DFT (PBE) gives MnFe2Ge (R-3m) ((0001) biaxial strain, ε = -1.5%) (remark: doubtful) a magnetic moment of 0.00 μB per atom. Experimentally, unstrained MnFe2Ge (alloy, P63/mmc) has a saturation moment per atom of 1.275 μB (10 K, SQUID magnetometry up to 5 T).